DFT results

Calculations on ordered Hf0.8Zr0.2S1.2Se0.8 (P3m1) with rev-vdW-DF2 yield a V/N of 23.2 Å3/atom.
With PET-OMat-S (machine-learned potential), we obtain for Sc5InGaN7 (R3m) a V/N of 11.5 Å3/atom.
With PET-OMat-S (machine-learned potential), we obtain for Pb3STe2 (Immm) ((010) in-plane biaxial strain of +1.5%) a V/N of 33.4 Å3/atom.
Calculations on Ca2PtCuAl4 (Amm2) with SevenNet-l3i5 (machine-learned potential) yield a V/N of 19.5 Å3/atom.
Calculations on Zr2TiPtS8 (P2/m) (uniaxial [010] strain of +2.4%) with HSE06+D3 yield a V/N of 21.5 Å3/atom.
Calculations on Pb3Ge2Sn (I-4m2) with DFT-PBEsol yield a V/N of 33.6 Å3/atom.
Calculations on MgLa2GeO6 (R-3) with DFT-r2SCAN yield a V/N of 11.7 Å3/atom.
With DFT-HSE06, we obtain for wurtzite-stannite Cu2CdGeS4 (Pmn21) ((010) in-plane biaxial strain of +0.5%) a V/N of 20.2 Å3/atom. As measured, unstrained Cu2CdGeS4 (Pmn21) has a volume of 19.85 Å³/atom (diffraction).
With DFT-PBEsol, we obtain for Ti8FeCo3In4 (P1) a V/N of 16.3 Å3/atom.
With HSEsol, we obtain for Ga2Sc4N3P3 (P3m1) a V/N of 17.5 Å3/atom.
With SCAN+rVV10, we obtain for ZrTaSTe3 (P3m1) ((0001) in-plane biaxial strain of +1.5%) a V/N of 27.0 Å3/atom.
Calculations on CaBaP2Te3Se3 (P1) with HSE06+D3 yield a V/N of 30.8 Å3/atom.
Calculations on C16H8F2N2S2 (P21/c) with r²SCAN+D3(BJ) yield a V/N of 11.3 Å3/atom.
Calculations on Ni3Pt4Cu (P4/mmm) with EAM (force field) yield a V/N of 12.7 Å3/atom.
With DFT-HSE06, we obtain for K4ThS4 (C2/m) a V/N of 33.4 Å3/atom.
Calculations on TiW2NiSi4 (Pm) with DFT-r2SCAN yield a V/N of 13.6 Å3/atom.
Calculations on U2Nb (P6/mmm) with PET-OMat-S (machine-learned potential) yield a V/N of 19.3 Å3/atom.
Calculations on ordered TiTa0.5Nb0.5Co2Al2 (Cm) ((001) in-plane biaxial strain of -1.5%) with DFT-PBEsol yield a V/N of 13.4 Å3/atom.
Calculations on ordered SnW0.5Mo0.5S4 (P3m1) with r²SCAN+D3(BJ) yield a V/N of 20.1 Å3/atom.
With DFT-PBEsol, we obtain for Si5Se7 (C2/m) a V/N of 20.5 Å3/atom.
Calculations on La2Pt3ZnSn4 (P-4m2) ((001) in-plane biaxial strain of +1.5%) with DFT-PBEsol yield a V/N of 22.5 Å3/atom.
Calculations on Pd5SnGe (P4/mmm) with DFT-r2SCAN yield a V/N of 16.1 Å3/atom.
Calculations on Mg3Y3PtCu2 (P-62m) (at 8 GPa) with DFT-PBEsol yield a V/N of 19.0 Å3/atom.
With DFT (LDA), we obtain for USn (R-3m) (uniaxial [0001] strain of +2.4%) a V/N of 22.5 Å3/atom.